DFT results

| compound | space group | case | method | volume [Å³/atom] | measured |
|---|---|---|---|---|---|
| TaMoC2 | P4/mmm | uniaxial strain ∥ [110]: -1% | AM05 | 10 | - |
| EuAl2Si2 | P-3m1 | uniaxial strain ∥ [0001]: +1% | DFT (PBE) | 21 | unstrained EuAl2Si2 (P-3m1): volume 21.98 Å³/atom (293 K, diffraction) |
| K2NaCl3 | I4/mmm | (001) in-plane biaxial strain of -2% | PET-MAD-S 1.6 (machine-learned potential) | 27 | - |
| HfZrMo4N6 | P312 | (0001) in-plane biaxial strain of -1% | PET-OMAD-S (machine-learned potential) | 10 | - |
| ordered Si0.25Ge0.75O2 | Immm | at p = 3 GPa | rigid-ion Morse (force field) | 9 | - |
| B1 caesium fluoride | - | - | PW91 | 28 | volume 27.11 Å³/atom (diffraction) |
| In2Ga2As3P | P3m1 | +3% biaxial strain in the (10-10) plane | PET-OMAD-S (machine-learned potential) | 26 | - |
| Cd7S5Se2 | I-4m2 | - | DFT (PBEsol) | 26 | - |